Calculated properties

crystal & space group & observed & functional & remark & result \\
\hline
Pt3MnO8 & R-3m & - & ωB97X & - & maximum local spin moment 3.069 Bohr magnetons; median optical transition energy E_med 12.83 eV \\
WNiSe4 & P2/c & - & HISS & - & mean density of states in a window of roughly ±0.4 eV centred on E_F 0.425 states/eV per atom \\
ordered MnSe0.75S0.25 & P-43m & - & PBEsol+SOC & not the ground state & magnetization M 2.4 μB/atom \\
Zn3V & P6_3/mmc & Zn3V (Pm-3m): volume = 14.24 Å³/atom (diffraction) & PBEsol & - & average volume per atom 13 Å3/atom \\
Pt5CuP & P4/mmm & - & r2SCAN & - & calculated bandgap energy 0.0 eV \\
AlIrTiBe & F-43m & - & N12 & - & bulk modulus 187 GPa \\
SnPtY & F-43m & - & PBEsol & - & E_form -1.0 eV atom⁻¹ \\
Bi2Ba2O5 & P2_1/c & - & PBEsol & - & harmonic mean of the directional hole effective masses 1.351 mₑ \\